| formula | symmetry | case | method | remark | result | experimental value |
|---|---|---|---|---|---|---|
| rhombohedral La3Zr5N8 | R-3m, no. 166 | - | DFT (r2SCAN) | - | ΔH_f -1.74 eV atom⁻¹ | - |
| orthorhombic TiGeO4 | Cmmm, no. 65 | ion: O, by: vacancy, directions: 3 | a search for hops corrected in HSE06 (with a learned potential, which alone relaxed some or all structures) | - | activation energy for oxygen migration in all three dimensions by the vacancy mechanism, calculated with HSE06 1.46 eV | - |
| monoclinic CuIn31Te16S32 | Cm, no. 8 | - | r2SCAN+rVV10 | the magnetic order is undecided | magnetization M 0.03 μB per atom | - |
| orthorhombic Eu2SiO4(001) | - | - | DFT (r2SCAN) | - | E_surf 0.75 J m-2 | - |
| orthorhombic Hf3SnN | Cmcm, no. 63 | - | DFT (LDA) | - | magnetization M 0.00 μB per atom | - |
| tetragonal Ta3B2(100) | P4/mbm, no. 127 | - | DFT-PBEsol | - | E_surf 3.72 J m-2 | - |
| LaCdPO | R-3m | - | hybrid DFT (HSE06) | - | ΔH_f -1.90 eV atom⁻¹ | - |
| cubic HfVF6 | Fm-3m, no. 225 | - | DFT (r2SCAN) | - | volume 16.8 Å^3/atom | volume 16.25 Å³/atom (diffraction) |
| Co3Ga2Ge2 | Immm | (114) surface | r2SCAN+rVV10 | - | workfunction 4.77 eV | - |
| tetragonal Ba3CaZr4O12(310) | I4mm, no. 107 | - | r2SCAN+rVV10 | - | depth of the valence band maximum below the vacuum level in semilocal DFT 5.36 eV; electron affinity E_ea calculated with a semilocal XC functional 1.58 eV | - |
| orthorhombic YSc2O4 | Cmcm, no. 63 | - | DFT (r2SCAN) | - | magnetization M 0.00 μB per atom | - |
| rhombohedral MgB9N | R-3m, no. 166 | F at an interstitial site | r2SCAN, against HSE06's band edges | - | donor level below the CBM 1.93 eV; acceptor ionization energy 0.44 eV; depth of the defect's deepest level from the nearer band edge 0.44 eV | - |
| orthorhombic Ca5Ga6O14 | Cmc2_1, no. 36 | - | hybrid DFT (HSE06) | - | computed energy band gap 4.90 eV | - |
| Zn6VO4(PO4)3 | P1 | Mo on V's site | r2SCAN, against HSE06's band edges | - | donor level below the CBM 1.27 eV; acceptor ionization energy 4.96 eV; depth of the defect's deepest level from the nearer band edge 1.27 eV; defect-related photoluminescence (PL) peak energy 2.67 eV; classical capture barrier 1.43 eV | - |
| Pt2HfSi | Cmcm | - | DFT-PBEsol | - | ΔH_f -1.08 eV atom⁻¹ | - |
| monoclinic La2Co(10-1) | C2/m, no. 12 | spin polarisation off | r2SCAN+rVV10 | - | workfunction 2.56 eV | - |